## CuPt-type InGaP2, neutral P antisite on the In site, 28-atom host supercell
PBEsol results
calculated largest energy gap near the Fermi level: 0.605 eV
calculated electronic gap between occupied and empty levels: 0.325 eV
expt.: undoped InGaP2 (R3m): band gap 1.8 eV (spontaneously ordered sample, approximate value)

## Cd4Zn4STe7 in P1, neutral Zn vacancy (site 2 of 4), 32-atom cell
r2SCAN results
calculated largest energy gap near the Fermi level: 1.401 eV
calculated electronic gap between occupied and empty levels: 0.000 eV

## TaSbO5 in Pm
r2SCAN results
calculated largest energy gap near the Fermi level: 1.548 eV
calculated electronic gap between occupied and empty levels: 1.548 eV

## HfGeO4 in I4_1/a, neutral missing O atom, 24-atom host supercell
HSE06@PBE results
calculated largest energy gap near the Fermi level: 4.059 eV
calculated electronic gap between occupied and empty levels: 4.059 eV

## vacancy-ordered double perovskite Cs2PtBr6, vanadium substituting for Pt, 1-in-4 replacement
HSE06 results
remark: doubtful
calculated largest energy gap near the Fermi level: 1.748 eV
expt.: undoped Cs2PtBr6 (Fm-3m): optical gap 1.88 eV (powder)

## MgZn4O5 in Cm, neutral missing O atom (site 2 of 5), 30-atom host supercell
HSE06@PBE results
calculated largest energy gap near the Fermi level: 3.053 eV
calculated electronic gap between occupied and empty levels: 3.053 eV
expt.: Zn0.8Mg0.2O (alloy, wurtzite, P63mc): optical gap 3.75 eV (film, 300 K, nominal composition, Mg fraction 0.1725 by EDX, Tauc plot of absorption)

## Sc2Ga2AlN5 in R-3m, neutral Sc antisite on the Al site, 40-atom host supercell
optB86b-vdW results
calculated largest energy gap near the Fermi level: 0.996 eV
calculated electronic gap between occupied and empty levels: 0.996 eV

## In3Al5N8 in Pm, Ti substituting for In (site 1 of 3), 1-in-6 replacement
r2SCAN results
calculated largest energy gap near the Fermi level: 2.186 eV
calculated electronic gap between occupied and empty levels: 0.000 eV

## Si6GeC5 in P31m
HSE06@PBE results
calculated largest energy gap near the Fermi level: 2.323 eV
calculated electronic gap between occupied and empty levels: 2.323 eV

## InGaAl4N6 in P3m1
PBEsol+D3(BJ) results
calculated largest energy gap near the Fermi level: 1.413 eV
calculated electronic gap between occupied and empty levels: 1.413 eV

## orthorhombic perovskite KNbO3, neutral missing Nb atom, biaxially strained by -1% in the (100) plane, cell of 30 atoms
HSE06@PBE results
remark: doubtful
calculated largest energy gap near the Fermi level: 2.694 eV

## Cd8Zn4Se5S3Te4 in P1, Au substituting for Cd (site 5 of 8), dopant: Au, 6.25%
PBE results
calculated largest energy gap near the Fermi level: 0.606 eV
calculated electronic gap between occupied and empty levels: 0.000 eV

## α-Ge3N4, C substituting for N (site 3 of 4), 1-in-16 replacement
r²SCAN+rVV10 results
remark: doubtful
calculated largest energy gap near the Fermi level: 0.965 eV

## 4H-SnS2
RPBE+D3 results
calculated largest energy gap near the Fermi level: 1.027 eV
calculated electronic gap between occupied and empty levels: 1.027 eV
expt.: band gap 2.22 eV (4-layer polytype, optical absorption)

## Cs2AgSbCl6 in I4/mmm, S substituting for Cl, 1-in-18 replacement
PBEsol results
calculated largest energy gap near the Fermi level: 0.995 eV
calculated electronic gap between occupied and empty levels: 0.000 eV

## Sb2Te3, As substituting for Te (6-fold site) in a sheet, under -2% of biaxial strain in its plane, 16.7% As
r²SCAN+D3(BJ) results
calculated largest energy gap near the Fermi level: 0.772 eV
calculated electronic gap between occupied and empty levels: 0.000 eV

## MgH4As2O8 in P-1
PBE results
calculated largest energy gap near the Fermi level: 3.466 eV
calculated electronic gap between occupied and empty levels: 3.466 eV

## AlGa3P4 in P-43m, Ni substituting for Ga, 1-in-12 replacement
r2SCAN results
calculated largest energy gap near the Fermi level: 1.080 eV
calculated electronic gap between occupied and empty levels: 0.075 eV

## zinc-blende BP in F-43m
HSE06@PBE results
calculated largest energy gap near the Fermi level: 2.079 eV
calculated electronic gap between occupied and empty levels: 2.079 eV
expt.: band gap 2.0 eV (adamantine, 300 K)

## NaLi3H4 in Pm-3m
LAK results
calculated largest energy gap near the Fermi level: 4.335 eV
calculated electronic gap between occupied and empty levels: 4.335 eV

## Al8As7Sb in C2, Sn substituting for Al (site 2 of 4), 1 in 16
PBEsol+D3(BJ) results
calculated largest energy gap near the Fermi level: 1.058 eV
calculated electronic gap between occupied and empty levels: 0.000 eV

## Y2TaNbO8 in C2
LDA results
calculated largest energy gap near the Fermi level: 3.638 eV
calculated electronic gap between occupied and empty levels: 3.638 eV

## GaAlNP in R3m
HSE06 results
calculated largest energy gap near the Fermi level: 0.236 eV
calculated electronic gap between occupied and empty levels: 0.236 eV

## KLaTi2O6 in Amm2
B3LYP results
calculated largest energy gap near the Fermi level: 3.873 eV
calculated electronic gap between occupied and empty levels: 3.873 eV